1. tetragonal Cu₂AgAsSe₄ (P4̄2m, No. 111): MACE-MPA-0 (machine-learned potential) bulk elastic modulus 5 GPa
2. rhombohedral CaSrS₂O₈ (R3̄, No. 148), uniaxial [0001] strain of +1.6%: LAK theoretical minimum direct energy gap 6.783 eV
3. Co2Pt (Cmcm): DFT-LDA average DOS within approximately ±0.2 eV of the Fermi level 0.779 states/eV per atom, spin polarisation near the Fermi level -54.94 %, highest spin moment of any atom 1.724 μB, magnetocrystalline anisotropy K per atom (K > 0 for an easy axis) 0.480 meV per atom, magnetocrystalline anisotropy constant K (K > 0 for an easy axis) 6.532 MJ/m³, orbital contribution to the magnetic moment of the most magnetic element 0.045 μB
4. hexagonal AlRhU (P6̄2m, No. 189), uniaxial [0001] strain of +1.5%: optB88-vdW average DOS within approximately ±0.2 eV of the Fermi level 1.578 states/eV per atom, spin polarisation near the Fermi level 48.73 %, highest spin moment of any atom 1.809 μB; vs measured: unstrained AlRhU (ZrNiAl type, P-62m): ordered moment = 0.94 μB (for U, polarized neutron diffraction)
5. Sn3S2Te4 (P3m1), +1.5% uniaxial strain along [11-20]: r2SCAN+D3(BJ) cell volume per atom 29.3 Å3/atom
6. orthorhombic InGe₂Te₃ (Immm, No. 71), biaxial ε_∥ = +3%, (001) plane: PET-OMat-S (machine-learned potential) cell volume per atom 29.5 Å3/atom
7. orthorhombic InFe₂Y₂ (Cmmm, No. 65), biaxially strained by +1.6% in the (010) plane, cell otherwise fixed: GGA-PBEsol average DOS within approximately ±0.2 eV of the Fermi level 0.944 states/eV per atom, strain energy E_s 6.395 meV per atom, mean in-plane normal stress in the tension-positive convention 3.115 GPa
8. rhombohedral Zn₂Hg₂MgTe₅ (R3m, No. 160), R3m ordering, 21% unlike pairs: GGA-PBEsol energy relative to the R3m ordering with 43% unlike pairs 0.098 meV per atom
9. monoclinic C₃H₅AuClN (P2₁/m, No. 11), under an applied pressure of 0.5 GPa: GW (G0W0 from HSE06) theoretical bandgap energy 5.80 eV
10. monoclinic Zn₂Ge₃O₈ (C2/m, No. 12): DFT-LDA enthalpy of formation -1.99 eV/atom
11. tetragonal Bi₂GdO₄Cl (P4/mmm, No. 123), biaxially strained by -3% in the (001) plane, cell otherwise fixed: GGA-PBEsol theoretical bandgap energy 0.89 eV; vs measured: unstrained Bi2GdO4Cl (P4/mmm): band gap = 2.34 eV (powder, diffuse reflectance)
12. trigonal Hf₆NO (P3̄, No. 147): HSE average DOS within approximately ±0.4 eV of the Fermi level 0.350 states/eV per atom